Simulation summary

crystal & symmetry & system & functional & remark & result & measured \\
\hline
orthorhombic AgCuKI$_3$ & Pmm2 & - & PBE+D3 & - & volume 34.3 Å³/atom & - \\
rhombohedral Fe$_3$Y & R-3m & ε$_{biax}$ = -0.8% in the (0001) plane & DFT-PBE & - & strain normal to the (0001) plane 0.523 % & - \\
CdZnO2 & P4/nmm & on the lattice of SnZnO2 & rev-vdW-DF2 & - & density of states within about 0.2 eV of the Fermi level 0.277 states/eV per atom & - \\
rhombohedral BiCuSe$_2$ & R3m & - & AM05 & - & volume 27.1 Å³/atom & - \\
orthorhombic Ge$_3$SnSe$_2$Te$_2$ & Pmmm & - & DFT-r2SCAN & - & formation energy -0.09 eV/atom & - \\
MoWS$_4$ & - & two-dimensional structure & DFT-PBEsol & - & electron affinity 4.01 eV & - \\
alpha-MnTe & - & -4.5% uniaxial deformation along [0001] & PW91 & - & net magnetic moment 0.00 μB/atom & - \\
beta-quartz SiO$_2$ & - & ε$_{biax}$ = -1.6% in the (0001) plane & DFT-PBEsol & without LO-TO splitting & highest zone-center phonon frequency 1195 cm-1 & unstrained SiO2 (P42/mnm): highest zone-centre phonon 966.2 cm⁻¹ (Raman) \\
tetragonal Cd$_3$BN$_3$ & P4/mmm & lattice fixed to that of Mn$_3$BN$_3$ & DFT-PBEsol & - & density of states within about 0.2 eV of the Fermi level 0.101 states/eV per atom & - \\
Nb3ReS4Se4 & P3m1 & -1% biaxial strain in the (0001) plane & GFN1-xTB (tight binding) & doubtful: it relaxed to a cell whose proportions differ from the given one's by over 8% & volume 16.7 Å³/atom & - \\
monoclinic PdCo$_3$ & C2/m & lattice fixed to that of Co$_3$Cu & BLYP & - & density of states within about 0.2 eV of the Fermi level 1.004 states/eV per atom; mean Fermi velocity 3.009 10⁵ m/s; spin polarisation near the Fermi level -74.05 %; largest spin moment on one atom 1.710 μB & - \\
In2GaAlSb4 & P-4m2 & - & DFT-r2SCAN & - & formation energy -0.23 eV/atom & - \\